Benchmark for Na6ZnSn2 (C2/m)

Volume
- calculated, PET-OMAD-S (machine-learned potential): 27.73 Å³/atom
- calculated, r²SCAN: 27.9 Å³/atom
- calculated, optB88-vdW: 28.15 Å³/atom
- calculated, SevenNet-l3i5 (machine-learned potential): 29.06 Å³/atom
- calculated, DFT-LDA: 25.7 Å³/atom
- calculated, GGA-PBE: 28.64 Å³/atom
- calculated, GGA-PBEsol: 27.53 Å³/atom
- calculated, PET-MAD-S 1.6 (machine-learned potential): 27.59 Å³/atom
- calculated, PET-OMat-S (machine-learned potential): 28.97 Å³/atom
- experiment: 28.26 Å³/atom (293 K, diffraction)